r2SCAN meta-GGA predicts that PdSn$_3$ (Cmce) has an energy of the top of the occupied d states of -2.28 eV.
r2SCAN meta-GGA predicts that SrHfO$_3$ (Cmcm) has a magnetization M of 0.0 μ_B/atom.
r2SCAN meta-GGA predicts that KInF$_4$ (Cmcm) has a bulk elastic modulus of 42 GPa.
DFT (PBE) gives MgNiSb (Pnma) a calculated bandgap of 0.0 eV.
As measured, MnPtF6 (R-3) has a density of 5.64 g/cm³ (LiSbF6 type, powder). r²SCAN+U predicts that MnPtF$_6$ (R-3) has a crystallographic density D$_x$ of 5.71 g/cm³ and a formation energy with respect to competing phases of -58 meV/atom.
r²SCAN+rVV10 gives AgPb4O4Cl (P4/n) a magnetization M of 0.0 μ_B/atom.
r²SCAN+rVV10 predicts that BaHgSe$_2$ (Pbcm) has an E$_f$ of -1.3 eV atom⁻¹.
r²SCAN+U gives Fe$_3$Ti$_4$O$_{13}$ (Cm) a cell volume per atom of 11 Å^3/atom.
r²SCAN+U gives CrCl (P2/c) an E$_f$ of -0.7 eV atom⁻¹.
r²SCAN+U gives Rb$_2$NiPdF$_6$ (R3m) a cell volume per atom of 16 Å^3/atom.
HSE06+D3 predicts that Li$_2$ZrF$_6$ (R-3) has an E$_f$ of -3.5 eV atom⁻¹.
When BaTiS3 (hexagonal room-temperature phase, P63cm) is measured, the highest zone-centre phonon is 385 cm⁻¹ (300 K, polarized Raman). PBEsol, harmonic predicts that BaTiS3 (Cmc21) (element: Ba) has a minimum PBEsol ω$_{opt}$ at Γ (< 0 if imaginary) of -22 cm-1, a GGA-PBEsol frequency of the top Gamma-point phonon excluding the LO shift of 443 cm-1, a PBEsol frequency of the softest cell-doubling mode (negative values denote imaginary modes) of -9 cm-1, a GGA-PBEsol frequency of the leading phonon instability (negative, 0 if absent) of -22 cm-1 and a highest phonon frequency calculated with PBEsol of 443 cm-1.